* TlInNSb (space group P3m1): PBE+D3(BJ) (remark: doubtful) mean Fermi velocity 5.876 10⁵ m/s
* Ag3CuAl8 (space group C222), +1.6% biaxial strain in the (001) plane: PET-OMAD-S (machine-learned potential) energy relative to the unstrained cell 2.751 meV/atom, mean in-plane stress, positive in tension 1.572 GPa
* GeSi3O8 (space group C2), +3% biaxial strain in the (001) plane: PBE longest distance from Si to its first shell of neighbours 1.649 Å, strain normal to the (001) plane -0.042 %
* SnHfSO (space group P3m1): SevenNet-0 (machine-learned potential) (remark: doubtful: it relaxed to a cell whose proportions differ from the given one's by over 8%) lowest optical phonon at the zone centre (negative if imaginary) -36.83 cm⁻¹
* CuIn (space group R-3m): PBE (remark: doubtful: it includes the strain energy of another functional's geometry) energy relative to the P3m1 structure -27.10 meV/atom
* HfGeO4 (space group P-4m2): revPBE (remark: doubtful) hole mass (harmonic mean over directions) 1.798 m_e
* PbSnBr4 (space group P4/nmm): rVV10 lattice constant a 5.669 Å, lattice constant c 11.66 Å, density 5.721 g/cm³, mean distance to the nearest neighbour 2.981 Å
* Co3PtSi4 (space group R3): MACE-MPA-0 (machine-learned potential) formation energy -0.52 eV per atom
* Ta3N5 (space group Imm2), +3% biaxial strain in the (001) plane: r2SCAN volume 12.1 Å³ per atom; vs experimental value: unstrained Ta3N5 (Cmcm): volume = 12.73 Å³/atom (diffraction)
* Pb3Si5 (space group Pmm2), on the lattice of Sn3Si5: RPBE density of states within about 0.2 eV of the Fermi level 0.199 states/eV per atom
* CuAl2 (space group I4/mmm), at 12 GPa: PBEsol volume 13.0 Å³ per atom; vs experimental value: CuAl2 (I4/mcm) at ambient pressure: volume = 14.96 Å³/atom (diffraction)
* Si2N2O (space group Cmc2_1), -2.4% biaxial strain in the (010) plane: r2SCAN theoretical smallest direct gap 5.873 eV
* NiI2 (space group C2/m), -2.4% uniaxial strain along [100]: rVV10 magnetic moment 0.00 μB per atom
* Ge2SiN4 (space group P2_1/m): PBE electron effective mass 0.33 electron masses
* AgCu5Sn2 (space group Pmm2), +1.6% biaxial strain in the (001) plane: r2SCAN (remark: doubtful: the k-mesh, or the interpolation on it, may be too coarse) energy relative to the unstrained cell 3.768 meV/atom
* Hg3SSeTe (space group Imm2): Stillinger-Weber (force field) lowest optical phonon at the zone centre (negative if imaginary) 49.50 cm⁻¹
* AlGa2N3 (space group Cc), -1% biaxial strain in the (001) plane: PBE theoretical band gap 2.39 eV; vs experimental value: AlGa2N3 (alloy, P63mc): band gap = 4.09 eV (film, photoluminescence peak)
* ordered Sc0.5Al0.5N (space group P3m1), -3.6% uniaxial strain along [11-20], other dimensions held: GW (G₀W₀@PBEsol) theoretical smallest direct gap 4.567 eV
* Al3P2As (space group P3m1), +1.5% uniaxial strain along [0001]: PBEsol lattice constant a 3.905 Å, lattice constant c 9.739 Å, density 2.812 g/cm³, mean distance to the nearest neighbour 2.395 Å, shortest distance from Al to its first shell of neighbours 2.387 Å, longest distance from Al to its first shell of neighbours 2.474 Å
* PtZrSe4 (space group P2/c), +0.5% biaxial strain in the (100) plane: PBE+D3(BJ) longest distance from Pt to its first shell of neighbours 2.614 Å, strain normal to the (100) plane -0.472 %
* B2NAs (space group P-6m2): r2SCAN+rVV10 volume 13.5 Å³ per atom
* AlS, sheet: HSE06@PBE electron affinity 3.70 eV
* RuZrSr2O6 (space group I4/m): vdW-DF volume 13.7 Å³ per atom
* ordered Ta0.5Nb0.5P (space group Cm): PET-OMAD-S (machine-learned potential) lowest optical phonon at the zone centre (negative if imaginary) 124.8 cm⁻¹